We ran DFT-PBEsol on Pb3ZrTi2O9 [Pm, No. 6] ((001)-plane biaxial strain: +3.6%) and found that its atomic volume is 13.8 Å³/atom. We ran DFT-PBEsol on TiCoSi [Pnma, No. 62] (under +1.2% shear between [100] and [010]) and found that its near-Fermi-level density of states (DOS, window half-width ≈ 0.4 eV) is 0.766 states/eV per atom, its strain energy Es is 0.770 meV per atom and its tangential stress is 1.614 GPa. We ran PBE+D3(BJ) on ZnSnO2 [P4mm, No. 99] and found that its crystal density is 5.332 g/cm3, its mean distance to the closest neighbouring atom is 2.072 Å, its cell parameter a is 3.884 Å, its unit cell dimension c is 4.461 Å and its average distance from the Zn site to its 4 nearest neighbors is 2.018 Å. When SrSi2Ge [P4/mmm, No. 123] (under 0.5 GPa) is calculated with PET-OMat-S (machine-learned potential), the atomic volume is 20.6 Å³/atom. When ordered Hf0.25Zr0.75O2 [Pmmm, No. 47] (under 3 GPa) is calculated with DFT-PBE, the longest O bond length in the first coordination shell is 2.201 Å and the relative volume change is -1.202 %. We ran DFT (r2SCAN) on In2AlAs3 [I-4m2, No. 119] ((110)-plane biaxial strain: -1.2%) (remark: without LO-TO splitting) and found that its highest phonon wavenumber at q = 0 (without LO–TO splitting) is 351 cm⁻¹. Experimentally, unstrained RhGe (Pnma) has a volume of 15.01 Å³/atom (diffraction). When orthorhombic rhodium germanide (uniaxial strain ε = +2.4% along [100]) is calculated with DFT-PBEsol, the atomic volume is 14.9 Å³/atom. We ran DFT (LDA) on RuPtCo4Si6 [I-42m, No. 121] and found that its atomic volume is 12.9 Å³/atom. When a 2D sheet of Mo3S4Se2 (+1% in-plane biaxial strain) is calculated with DFT (LDA) (remark: doubtful), the ionization energy is 6.25 eV. When ordered Sb2S1.5Te1.5 [C2/m, No. 12] is calculated with PBE+D3(BJ), the lowest optical-branch frequency at the BZ center (negative for an imaginary mode) is -31.75 cm⁻¹. When Sr2YSbO6 [I4/m, No. 87] is calculated with HSE06@PBE, the calculated min. direct gap is 5.416 eV. When BaSc2TiO6 [Imm2, No. 44] is calculated with DFT-PBEsol (remark: without LO-TO splitting), the highest phonon wavenumber at q = 0 (without LO–TO splitting) is 723 cm⁻¹. When YScLa2O6 [P-3m1, No. 164] is calculated with DFT-PBEsol, the enthalpy of formation is -3.23 eV/atom. When Lu4Ti3O12 [R-3, No. 148] is calculated with optB88-vdW, the harmonic average of the effective mass of holes over crystal directions is 0.939 m_e. When V4CN3 [P3m1, No. 156] (under 1.5 GPa) is calculated with SevenNet-l3i5 (machine-learned potential), the atomic volume is 10.9 Å³/atom. We ran DFT-PBE on Hf2PdH2 [I4/mmm, No. 139] (biaxially strained by +3% in the (001) plane, cell otherwise fixed) (remark: doubtful) and found that its strain energy Es is 19.55 meV per atom. We ran DFT-PBEsol on CaLu2CrO6 [R-3, No. 148] and found that its crystal density is 7.218 g/cm3, its mean distance to the closest neighbouring atom is 2.010 Å, its cell parameter a is 5.638 Å, its unit cell dimension c is 13.49 Å and its average distance from the Lu site to its 6 nearest neighbors is 2.247 Å. We ran DFT-PBEsol on Hf2NiCu [Amm2, No. 38] ((010)-plane biaxial strain: +0.8%) (remark: doubtful) and found that its direction-averaged in-plane stress σip (positive for tension) is 1.590 GPa. Experiment gives PbS (Fm-3m) a volume of 25.86 Å³/atom (120 K, diffraction). When galena (PbS) [Fm-3m] is calculated with DFT-PBEsol, the atomic volume is 25.7 Å³/atom. We ran MACE-MPA-0 (machine-learned potential) on Mn3Cu3SbP2 [P-6] (remark: not the ground state) and found that its atomic volume is 14.2 Å³/atom. When tantala (Ta2O5) [Cmmm, No. 65] is calculated with DFT-PBE (remark: doubtful), the electron band mass is 0.41 m_e. We ran DFT-PBE on Mg2C2O3Se3 [C2, No. 5] and found that its mean radius of the first coordination shell around the selenium site is 1.945 Å. When GeSi5 [Imm2] (+3.6% shear strain between [100] and [001]) is calculated with DFT (r2SCAN), the harmonic average of the effective mass of holes over crystal directions is 0.210 m_e, the strain energy Es is 6.683 meV per atom and the tangential stress is 2.901 GPa. We ran DFT-PBEsol on δ-Al3Pd2 and found that its ρ0λ along c is 18.69 10⁻¹⁶ Ω m². When AuCo2Sn [P-6m2, No. 187] is calculated with DFT-PBE (remark: doubtful: it includes the strain energy of another functional's geometry), the enthalpy of formation is 0.27 eV/atom. Experiment gives unstrained C (Fd-3m) a volume of 5.67 Å³/atom (293 K, diffraction). We ran SCC-DFTB (tight binding) on 4H diamond (carbon) (uniaxial strain ε = +0.8% along [0001]) and found that its atomic volume is 5.7 Å³/atom. When ordered SbTe0.5Se0.5 [P3m1, No. 156] (constrained to the Bi2TeSe lattice) is calculated with PBE+D3(BJ), the C44 is 19.82 GPa. We ran DFT-PBEsol on HfMo3N4 [C2/m, No. 12] (uniaxial strain ε = +3.6% along [100]) and found that its near-Fermi-level density of states (DOS, window half-width ≈ 0.2 eV) is 0.422 states/eV per atom, its strain energy Es is 24.53 meV per atom and its uniaxial stress σ (positive in tension) is 20.73 GPa. When As2Sb2SeTe5 [Pm, No. 6] is calculated with DFT-PBE, the crystal density is 5.924 g/cm3, the mean distance to the closest neighbouring atom is 2.834 Å, the cell parameter a is 7.241 Å, the b is 4.171 Å, the unit cell dimension c is 10.55 Å and the conventional unit-cell parameter β is 102.3 deg. We ran MACE-MPA-0 (machine-learned potential) on RhPtPb4 [Cmme] (+2% uniaxial strain along [100]) and found that its strain energy Es is 2.276 meV per atom and its uniaxial stress σ (positive in tension) is 1.510 GPa. We ran DFT-PBEsol on Sr2BiTaO6 [Pmm2, No. 25] (under 4 GPa) and found that its cell parameter a is 3.945 Å, its b is 7.613 Å, its unit cell dimension c is 5.236 Å, its crystal density is 6.981 g/cm3, its mean distance to the closest neighbouring atom is 2.080 Å and its min. Sr–1NN distance is 2.366 Å. Experimentally, unstrained ZnS (F-43m) has a volume of 19.84 Å³/atom (diffraction). We ran Stillinger-Weber (force field) on zincblende zinc sulphide [F-43m, No. 216] ((111)-plane biaxial strain: -1%) and found that its atomic volume is 19.6 Å³/atom.